DFT results

At the PBEsol level, the (11-20) surface of MgCuZnO3 (space group P3m1) (8.0 Å film) shows a density of states within about 0.2 eV of the Fermi level of 0.387 states/eV per atom, a spin polarisation near the Fermi level of -60.68 % and a largest spin moment on one atom of 0.543 μB.
At the PBE level, VTa₂(110) (space group I4/mmm, tetragonal) (4.5 Å thick film) shows a density of states within about 0.2 eV of the Fermi level of 1.551 states/eV per atom.
According to HSE06@PBE, ordered Mg₀.₅Cd₀.₂₅Zn₀.₂₅O (space group P4/mmm, tetragonal) has a calculated widest gap near the Fermi level of 1.621 eV and a calculated gap between filled and empty levels of 1.621 eV.
According to AM05, a sheet of TiSn2S6 (space group C2/m) (2 layers) has an ionization potential of 6.28 eV.
At the r2SCAN level, Al₂BAs₃ (space group P3m1, trigonal) shows a lattice constant a of 3.795 Å and a lattice constant c of 19.11 Å.
According to revTPSS, pseudobrookite Ti₂MgO₅(001) (10.0 Å thick film) (remark: doubtful: it includes the strain energy of another functional's geometry) has a surface energy of 1.28 J/m2.
According to r²SCAN+rVV10, Mg₂Ag₃LiC₄O₁₂ (space group P1, triclinic) has an electron effective mass of 0.71 m_e.
According to PBE, Ta₂YLaO₈ (space group P2, monoclinic) has a volume of 13.3 Å³/atom.
At the SevenNet-0 (machine-learned potential) level, a neutral Ta vacancy in TaSbO5 (space group C2/m) (28-atom cell, from the pure elements) shows a formation energy of 16.40 eV.
At the PBE level, In_Ge (site 2 of 2) in ST12 Ge (1/24 substitution) shows a lattice constant a of 6.073 Å, a lattice constant c of 7.071 Å, a mean distance from the doped site to its 4 nearest neighbours of 2.718 Å and a change in volume per atom of 1.330 %.
At the PBE level, Sb_W (site 1 of 2) in WSiC₂ (space group P3m1, trigonal) (1/8 substitution) (remark: doubtful: it includes the strain energy of another functional's geometry) shows a substitution energy of 2.90 eV.
According to PBEsol, PbSbAsO₆ (space group P312, trigonal) has an energy of mixing from PbAs2O6 and PbSb2O6 in the P-31m structure of 12.63 meV/atom.
In the lab, InP (F-43m) shows a volume of 25.03 Å³/atom (diffraction). According to PET-OMat-S (machine-learned potential), wurtzite InP has a volume of 26.4 Å³/atom.
At the MACE-MPA-0 (machine-learned potential) level, In₂B₂As₃P (space group Fmm2, orthorhombic) (remark: doubtful: it relaxed to a cell whose proportions differ from the given one's by over 8%) shows a volume of 20.1 Å³/atom.
At the SevenNet-l3i5 (machine-learned potential) level, ordered AlP₀.₅As₀.₅(11-20) (space group P3m1, trigonal) (7.8 Å thick film) shows a surface energy of 0.73 J/m2.
According to PBE, a (111)-oriented film of Ir₂P (~10 Å thick, outermost Ir replaced by Ru) has a mean distance to the nearest neighbour of 2.398 Å, a height between the outermost atoms of 7.894 Å and a distance from a replaced site to the nearest atom of the rest of the film of 2.399 Å.
At the LDA level, Pb₂MgO₃ (space group P4mm, tetragonal) shows a calculated widest gap near the Fermi level of 1.780 eV and a calculated gap between filled and empty levels of 1.780 eV.
According to r²SCAN+D3(BJ), Se substituting for Cl in α-BeCl2 (space group Ibam) (1 in 20) has a substitution energy of 2.93 eV.
At the PBEsol+U level, WNiO₄(001) (space group P2/c, monoclinic) (9.8 Å thick film) (remark: not the ground state) shows a largest spin moment on one atom of 1.728 μB.
According to rev-vdW-DF2, a freestanding sheet of ReMoS₄ (space group Pmma, orthorhombic) (1L) has a density of states within about 0.2 eV of the Fermi level of 0.533 states/eV per atom.
According to PBE, BAlAsSb(11-20) (space group R3m, rhombohedral) (3.9 Å thick film) has a mean distance to the nearest neighbour of 2.172 Å, a distance between the film's outermost nuclei of 2.600 Å and a shortest distance between two atoms of 2.035 Å.
According to BLYP, the (100) surface of GaNbO4 (space group I-4m2) (7.6 Å film) has an electron affinity of 4.02 eV.
In the lab, ZnS0.2Se0.8 (P63mc) shows a band gap of 2.84 eV (nanostructure, UV-vis absorption edge). At the mBJ level, ordered ZnS₀.₂Se₀.₈ (space group Cm, monoclinic) shows a calculated widest gap near the Fermi level of 2.700 eV and a calculated gap between filled and empty levels of 2.700 eV.
Experimentally, bulk CdSe (P63mc) has a band gap of 1.7 eV (300 K). At the HSE06@PBE level, wurtzite CdSe(10-10) (space group P6₃mc, hexagonal) (14.9 Å thick film) shows a calculated smallest direct gap of 1.805 eV.
At the PW91 level, tetragonal SnP(100) (7.7 Å thick film) shows a calculated band gap of 0.00 eV.
At the PBE level, LuKS₂(11-20) (space group R-3m, rhombohedral) (4.0 Å thick film) shows an electron affinity of 2.44 eV.
At the LDA level, a sheet of alpha-PbO (space group P4/nmm) (1 layer) (remark: doubtful: it includes the strain energy of another functional's geometry) shows a formation energy of -1.24 eV/atom.
At the PBE level, BaHfO2 (space group R3m) shows a calculated band gap of 0.00 eV.
When Sn (Fd-3m) is measured, the bulk modulus is 43 GPa (diamond cubic (alpha)). At the PBEsol level, alpha-Sn (space group Fd-3m, cubic) shows a bulk modulus of 42 GPa.
At the PBE level, a (100)-oriented film of MoTaGe₂Si₂ (slab thickness of about 8 Å, surface indexed in the ordered cell) shows a work function of 4.19 eV.
At the PBEsol level, In₅AlAs₆ (space group Cm, monoclinic) shows a volume of 27.2 Å³/atom.
Measurements on PbS (Fm-3m) find an ionisation energy of 5 eV (photoemission threshold). According to LAK, B1 PbS(001) (5.9 Å thick film) has an ionization potential of 4.53 eV.